DFT-PBEsol predicts that B on the Si site (B_{Si}) in ordered Sn0.625Si0.375 [P-43m] (1-in-12 replacement) has a lattice constant a of 6.074 Å, an average bond length at the dopant site (4 nearest neighbors) of 2.313 Å and a per-atom volume change ΔV/V_0 of -2.623 %.
DFT-PBEsol predicts that CdMgGa4O8 [F-43m] has a lattice constant a of 8.497 Å, a mass per unit volume of 5.885 g/cc, a ⟨d_NN⟩ of 2.007 Å and an average bond length from Ga to its 6 closest atoms of 2.008 Å.
DFT (LDA) gives thenardite (anhydrous sodium sulfate) [Fddd] a lattice constant a of 5.768 Å, a cell parameter along the b axis of 9.563 Å, a c of 12.10 Å, a mass per unit volume of 2.826 g/cc, a ⟨d_NN⟩ of 1.711 Å and an average bond length from S to its 4 closest atoms of 1.484 Å. As measured, it has a = 5.868, b = 9.829, c = 12.302 Å (diffraction, on the paper's own axes) and a density of 2.66 g/cm³ (298 K).
DFT-r2SCAN gives Mg on the Sn site (Mg_{Sn}) (site 2 of 4) in ordered Sn0.3125Ge0.0625Si0.625 [P2] (1-in-10 replacement) a lattice constant a of 5.724 Å, a cell parameter along the b axis of 11.58 Å, a c of 5.879 Å, an average bond length at the dopant site (4 nearest neighbors) of 2.599 Å and a per-atom volume change ΔV/V_0 of -0.135 %.
DFT-PBEsol gives Bi on the Te site (Bi_{Te}) (next to 3 Ge) in a sheet of GeSb2SeTe3 (1-in-12 replacement) a lattice constant a of 4.133 Å, a z_max − z_min of the atomic positions of 10.82 Å, an average bond length at the dopant site (3 nearest neighbors) of 2.809 Å and a per-atom area change ΔA/A_0 of -0.157 %.
DFT-PBEsol gives F on the O site (F_{O}) in monoclinic caustic soda (1-in-8 replacement) (remark: doubtful: the cell's symmetry or starting geometry may have kept it from a lower structure) a lattice constant a of 3.390 Å, a cell parameter along the b axis of 3.396 Å, a c of 6.715 Å, an average distance from the dopant atom to the nearest neighboring atom of 1.004 Å and a per-atom volume change ΔV/V_0 of 19.75 %.
DFT-PBEsol gives Al on the Sn site (Al_{Sn}) in delta-AuSn (25% Al doping) a lattice constant a of 4.214 Å, a c of 5.559 Å, an average bond length at the dopant site (6 nearest neighbors) of 2.768 Å and a per-atom volume change ΔV/V_0 of -5.201 %.
DFT-PBE predicts that β-iron monoboride [Pnma] has a lattice constant a of 5.403 Å, a cell parameter along the b axis of 2.947 Å, a c of 3.991 Å, a mass per unit volume of 6.966 g/cc, a ⟨d_NN⟩ of 1.964 Å and a separation of the closest pair of atoms of 1.793 Å. In the lab, it shows a = 5.502, b = 2.948, c = 4.06 Å (300 K, diffraction, on the paper's own axes) and a density of 6.75 g/cm³.